r2SCAN gives CsCl-type MgPd [Pm-3m] (+1% biaxial strain in the (001) plane) (remark: doubtful) an average Fermi velocity of 7.019 10⁵ m/s, a ρ × λ parallel to the c axis of 12.30 10⁻¹⁶ Ω m² and an elastic strain energy of -2.995 meV atom⁻¹.

LAK gives HfNiGe [F-43m, cubic] a calculated energy band gap of 0.8 eV.

PW91 predicts that CaCu2 [I4/mmm, tetragonal] has a density of electronic states g(E) within roughly 0.2 eV on either side of the Fermi level of 0.435 states/eV per atom and an average Fermi velocity of 5.667 10⁵ m/s.

HSE06 predicts that antifluorite Mg2Ge [Fm-3m] (at 1.5 GPa) has a calculated energy band gap of 0.5 eV. In the lab, Mg2Ge (CaF2 type, Fm-3m) at ambient pressure shows a band gap of 0.57 eV (indirect, optical).

PBEsol gives magnesium germanium nitride (MgGeN2) [P3m1, trigonal] an elastic modulus C33 of 275.2 GPa, an elastic modulus C44 of 53.99 GPa, a Poisson's ratio (Voigt–Reuss–Hill average) of 0.279, a longitudinal acoustic velocity (polycrystalline average) of 7.310 km s⁻¹, an aggregate shear-wave velocity V_S of 4.049 km s⁻¹ and a Debye temperature from elastic constants of 586.8 K.

PET-OMAD-S (machine-learned potential) predicts that TiWTaAl [F-43m, cubic] has an E_form of -0.1 eV atom⁻¹.

PBEsol predicts that TaNbCN [Pmm2, orthorhombic] has a bulk modulus K of 322 GPa.

PBEsol gives B1 barium telluride an a of 6.943 angstrom, a ρ of 5.258 g/cc, a mean distance to the closest neighbouring atom of 3.472 angstrom, a shortest Ba–neighbor distance in the first coordination shell of 3.472 angstrom and a longest Ba–X distance (X = first-shell neighbor) of 3.472 angstrom. Experiment gives it a = 6.986 Å (diffraction) and a density of 5.13 g/cm³ (298 K).

PET-OMAD-S (machine-learned potential) predicts that cubic antiperovskite K3OI (at 2 gigapascals) has an atomic volume of 27 Å³/atom. In experiments on K3OI (Pm-3m) at ambient pressure, the volume is 29.49 Å³/atom (diffraction).

r2SCAN predicts that Mo3Ag [Pm-3n, cubic] has an atomic volume of 16 Å³/atom.

PBEsol predicts that inverse perovskite Sc3InC has a bulk modulus K of 106 GPa.

PBE predicts that antifluorite lithium telluride (at 4.5 gigapascals) has a calculated energy band gap of 2.3 eV.

PET-MAD-S 1.6 (machine-learned potential) gives Ga2AlN3 [I-4m2] (+0.5% biaxial strain in the (001) plane) an elastic strain energy of 0.473 meV atom⁻¹ and an average in-plane normal stress (+ tensile, − compressive) of 1.363 GPa.

LDA predicts that lithium zirconium nitride (Li2ZrN2) [P-3m1, trigonal] ((0001)-plane biaxial strain: -1.6%) has a hole effective mass (harmonic mean over directions) of 0.511 m₀, an elastic strain energy of 7.237 meV atom⁻¹ and an average in-plane normal stress (+ tensile, − compressive) of -7.169 GPa.

optB88-vdW predicts that body-centered cubic vanadium has a density of electronic states g(E) within roughly 0.2 eV on either side of the Fermi level of 1.822 states/eV per atom and an average Fermi velocity of 3.917 10⁵ m/s.

PBE+rVV10L predicts that ordered Ga0.5In0.5Sb [C222, orthorhombic] has an atomic volume of 26 Å³/atom.

PET-OMAD-S (machine-learned potential) predicts that C3Si5 [P-4m2] has an atomic volume of 12 Å³/atom.

SevenNet-l3i5 (machine-learned potential) gives CaF2-type platinum dialuminide ((110)-plane biaxial strain: +2.4%) an atomic volume of 18 Å³/atom. In experiments on unstrained PtAl2 (Fm-3m), the volume is 17.20 Å³/atom (diffraction).

PBEsol gives rock-salt barium sulphide [Fm-3m, cubic] (at 6 gigapascals) an isotropic average of the lattice thermal conductivity tensor at 300 K of 13.59 W m⁻¹ K⁻¹ and an average lattice thermal conductivity of the isotopically pure crystal at 300 K of 13.75 W m⁻¹ K⁻¹.

GW (G0W0 from PBE) gives beryllium telluride (BeTe) [F-43m, cubic] (at 2 gigapascals) a calculated energy band gap of 2.7 eV. Experimentally, BeTe (zinc blende, F-43m) at ambient pressure has a band gap of 2.8 eV (300 K, indirect, optical reflection).

r2SCAN predicts that InGaNSb [R3m, rhombohedral] (remark: without LO-TO splitting) has a highest optical phonon frequency at Γ of 550 1/cm.

LDA predicts that GeCoSi [F-43m, cubic] has an atomic volume of 13 Å³/atom.

PET-OMAD-S (machine-learned potential) predicts that HfTaC2 [P4/nmm, tetragonal] has a bulk modulus K of 267 GPa.

PBEsol gives Sn3STe2 [P-3m1, trigonal] an elastic modulus C44 of 50.68 GPa, a Poisson's ratio (Voigt–Reuss–Hill average) of 0.253, a longitudinal acoustic velocity (polycrystalline average) of 3.815 km s⁻¹, an aggregate shear-wave velocity V_S of 2.193 km s⁻¹ and a Debye temperature from elastic constants of 237.7 K.